Simulation summary

CsLaTe2 [R-3m], compare: mixture; RPBE; GGA-RPBE energy gap 1.88 eV
Mg3MnS4 [P-43m]; DFT-HSE06; formation energy -1.47 eV atom⁻¹
tetragonal calcium titanate; derived from r2SCAN and from AFQMC on cohesion (with the RPA's size correction); volumetric cohesive energy from auxiliary-field quantum Monte Carlo 0.5681 eV/Å³
LiPbCl3(10-11) surface [R3c]; r2SCAN+rVV10; specific surface energy 0.40 J/m2
orthorhombic nickel arsenate; r2SCAN+DMFT at 600 K; fractional character of one magnetic ion type at the poorer band-gap edge from DMFT 0.00 %
Cu9S5 [R-3m]; DFT-r2SCAN; average voltage vs. Li down to 0.05 V 1.37 V; specific capacity for lithium down to 0.05 V 531 mAh/g; relative volume change upon reaction with lithium down to 0.05 V 98 %
KAg2Te2 [P21/m]; r2SCAN+rVV10 (remark: the crystal is unstable); negative of the reaction energy for O2 uptake 5.23 eV per molecule
Rb3ScCl6 [Fm-3m]; diffusion Monte Carlo on cohesion (with LDA's fixed nodes); DMC atomization energy per atom 3.785 eV atom⁻¹
NiPd [R-3m]; DFT-r2SCAN; maximum local magnetic moment 1.04 μ_B; magnetisation μ0M 0.52 T; magnitude of the spin polarisation P at the Fermi energy 45 %; energetic preference for ferromagnetism over the lowest-lying alternative ordering 101 meV per magnetic atom
Ta2O5 [C2]; G0W0 from HSE06; minimum direct G0W0 band gap (HSE06 starting point) 4.86 eV; Eg^dir − Eg (HSE06+G0W0) 0.50 eV; vs observed: Ta2O5 (Amm2): band gap = 4.0 eV (powder, diffuse reflectance)
yttrium disulfide(102) surface [P21/c]; DFT-r2SCAN; specific surface energy 0.65 J/m2
Zr2Ir(100) surface [I4/mcm]; DFT-r2SCAN; specific surface energy 1.96 J/m2